Simulation summary

compound	space group	method	formation energy [eV per atom]	measured
LiLa2HO3	Immm	r2SCAN meta-GGA	-2.79	-
NbMgC2O5	C2/m, monoclinic	r2SCAN+rVV10	-2.00	-
Sc3YB2	P6/mmm, hexagonal	DFT (PBEsol)	-0.13	-
bismuth tellurobromide	P3m1, trigonal	HSE06+D3	-0.50	formation enthalpy -127.2 kJ/mol, or -0.4394 eV/atom (298 K, from decomposition vapour pressure data)
LiNaO2	P6_3/mmc, hexagonal	r2SCAN meta-GGA	-1.39	-
BeCaSi	P-6m2, hexagonal	r2SCAN+rVV10	-0.38	-
Pd6Lu2BH	Fm-3m, cubic	r2SCAN meta-GGA	-0.72	-
CaCuTeI	P-3m1	HSE06+D3	-1.18	-
Sc2Te3	Immm	r2SCAN+rVV10	-1.41	-
CrB-type GaLa	-	r2SCAN+rVV10	-0.69	-
NbAgS2	R-3m, rhombohedral	r2SCAN+rVV10	-0.91	-
IrLaSi	I4_1md, tetragonal	r2SCAN meta-GGA	-1.03	-